Calculations on thallium oxychloride (TlOCl) in Pmmn, No. 59 with DFT-HSE06 yield a calculated VBM–CBM gap of 1.87 eV.
In the lab, PbO2 (β, P42/mnm) shows an optical gap of 1.7 eV. With optB86b-vdW, we obtain for PbO2 in P-3m1 a calculated VBM–CBM gap of 0.18 eV.
Calculations on CsCu3S2 in P-3m1, No. 164 with DFT-HSE06 yield a calculated VBM–CBM gap of 2.60 eV.
Calculations on silver tantalate (AgTaO3) in R-3c, No. 167 with r²SCAN+rVV10 yield a calculated VBM–CBM gap of 2.27 eV.
With DD-r²SCANH with spin-orbit coupling, we obtain for strontium hexafluorotitanate (SrTiF6) in R-3m, No. 166 a calculated VBM–CBM gap of 9.50 eV.
With DFT-r2SCAN, we obtain for CaAuSn in F-43m a calculated VBM–CBM gap of 0.00 eV.
With DFT-HSE06, we obtain for ordered Ga0.75Al0.25Se in P3m1, No. 156 a calculated VBM–CBM gap of 1.81 eV.
When NbS2Cl2 (C2/m) is measured, the band gap is 1.89 eV (single crystal, 298 K, indirect, optical absorption). With HSE06+D3, we obtain for NbS2Cl2 in C2/m, No. 12 a calculated VBM–CBM gap of 2.40 eV.
Calculations on Te5O12F6 in P-3, No. 147 with HSE06+D3 yield a calculated VBM–CBM gap of 3.64 eV.
With DFT-r2SCAN, we obtain for Hf2NbN3 in P-3m1, No. 164 a calculated VBM–CBM gap of 0.00 eV.
With DFT-HSE06, we obtain for Tl3SbO3 in P21/c, No. 14 a calculated VBM–CBM gap of 1.32 eV.
Calculations on LiGa3O5 in Cm, No. 8 with DFT-r2SCAN yield a calculated VBM–CBM gap of 3.45 eV.
Calculations on Ni2GaAlSi in P3m1, No. 156 with DFT-r2SCAN yield a calculated VBM–CBM gap of 0.00 eV.
Calculations on Fe2TlP2 in I4/mmm, No. 139 with DFT-r2SCAN yield a calculated VBM–CBM gap of 0.00 eV.
With DFT-r2SCAN, we obtain for cesium hexafluoronickelate(IV) (Cs2NiF6) in Fm-3m, No. 225 a calculated VBM–CBM gap of 2.47 eV.
Calculations on TlHf3S6 in P-62m, No. 189 with DFT-r2SCAN yield a calculated VBM–CBM gap of 0.00 eV.
With DFT-r2SCAN, we obtain for ordered Ge0.75Si0.25O2 in P21/c, No. 14 a calculated VBM–CBM gap of 3.22 eV.
With DFT-HSE06, we obtain for gallium antimonate (GaSbO4) in P21/c, No. 14 a calculated VBM–CBM gap of 3.16 eV.
Calculations on Li2ZrPtSb2 in P-4m2, No. 115 with r²SCAN+rVV10 yield a calculated VBM–CBM gap of 0.00 eV.
Measurements on SrSb2O6 (P-31m) find a band gap of 5.0 eV (powder, optical). Calculations on PbSb2O6-type strontium metaantimonate with DFT-HSE06 yield a calculated VBM–CBM gap of 4.83 eV.
Calculations on ZnSiCl in P-3m1, No. 164 (start: r²SCAN) with GW (G0W0 from r²SCAN) yield a calculated VBM–CBM gap of 1.85 eV.
With DFT-HSE06, we obtain for ScBe3AlC3 in R3m, No. 160 a calculated VBM–CBM gap of 0.83 eV.
With DFT-HSE06, we obtain for RbKCuP in P21/m, No. 11 a calculated VBM–CBM gap of 1.85 eV.
Calculations on TiCuGe2 in P4/nmm, No. 129 with DFT-r2SCAN yield a calculated VBM–CBM gap of 0.00 eV.